Computed values

- Cs3As5O9 (P31m): r2SCAN meta-GGA volume per atom 22.7 Å³ per atom [measured: volume = 21.95 Å³/atom (diffraction)]